How well do first-principles methods describe CoSe (P4/nmm)?

Lattice constant a. Experiment gives 3.717 Å (298 K, powder X-ray diffraction) and 3.716 Å (3 K, neutron powder diffraction). Calculations give 3.581 Å with PBE+D3(BJ).

Lattice constant c. In the lab it is 5.33 Å (298 K, powder X-ray diffraction) and 5.275 Å (3 K, neutron powder diffraction). Calculations give 5.272 Å with PBE+D3(BJ).